Crystal	Symmetry	Case	experiment	Theory	Remark	Result
InGa3BSb5	R3m	-	-	DFT-HSE06	-	DOS within ~0.2 eV of EF 0.023 states/eV per atom
Y-Cu-Sn compound YCu2Sn2	P4/nmm	+2% biaxial strain in the (001) plane	-	r2SCAN+D3(BJ)-ATM	-	average in-plane stress (σxx + σyy)/2 (tensile > 0) 2.430 GPa
orthorhombic BeSiN2	-	+1.5% biaxial strain in the (001) plane	unstrained BeSiN2 (Pna21): volume = 8.36 Å³/atom (diffraction)	DFT-PBEsol	-	average volume per atom 8.6 Å³/atom
cadmium copper zinc oxide (CdCuZn2O4)	P2/m	-	-	MACE-MPA-0 (machine-learned potential)	without LO-TO splitting	maximum zone-center phonon frequency (no LO-TO splitting) 475 cm^-1
V-Mn-Pd compound V2MnPd9	P4/mmm	-	-	DFT-r2SCAN	-	E_form -0.32 eV/atom
MgZn3STe3	Amm2	+2% uniaxial strain along [100]	-	DFT-r2SCAN	-	average volume per atom 27.6 Å³/atom
C5H5NO3S	P21/c	at 6 GPa	-	rVV10	-	calculated smallest direct gap 2.692 eV
tantalum tungsten tin sulfide (Ta2WSnS8)	Cm	at 1 GPa	-	r2SCAN+D3(BJ)	-	maximum first-shell bond length around tantalum 2.493 angstrom; relative change in volume ΔV/V0 -2.287 %
strontium magnesium antimonide (SrMgSb)	I4/mmm	-	-	DFT-r2SCAN	-	average volume per atom 29.7 Å³/atom
Sr-Ca-Ir compound Sr2Ca3Ir2	C2/m	-	-	DFT-r2SCAN	-	compression modulus 36 GPa
InAl4P4As	Imm2	-	-	DFT-r2SCAN	doubtful	hole effective mass mh* harmonically averaged over directions 0.370 m_e
lanthanum osmium germanide (LaOs2Ge2)	I4/mmm	-	-	DFT-r2SCAN	-	elastic constant C33 189.5 GPa; elastic constant C44 70.65 GPa; Poisson's ratio (Voigt–Reuss–Hill average) 0.283; longitudinal sound speed in the polycrystalline material 4.396 km s⁻¹; polycrystalline shear wave velocity 2.417 km s⁻¹; Debye temperature from elastic wave velocities 301.2 K
magnesium gallium telluride (MgGa2Te4)	Aem2	-	-	HLE16	-	calculated Eg 1.56 eV
Cd2Zn2S3Se	R3m	-	-	PET-MAD-S 1.6+D3(BJ) (machine-learned potential)	-	elastic constant C44 17.37 GPa; Poisson's ratio (Voigt–Reuss–Hill average) 0.352; longitudinal sound speed in the polycrystalline material 4.378 km s⁻¹; polycrystalline shear wave velocity 2.090 km s⁻¹; Debye temperature from elastic wave velocities 246.7 K
ZrSiO4	Pmmm	-	-	mBJ	-	calculated smallest direct gap 2.693 eV
BaAgAlF6	P312	-	-	DFT-PBEsol	-	Debye temperature from elastic wave velocities 243.1 K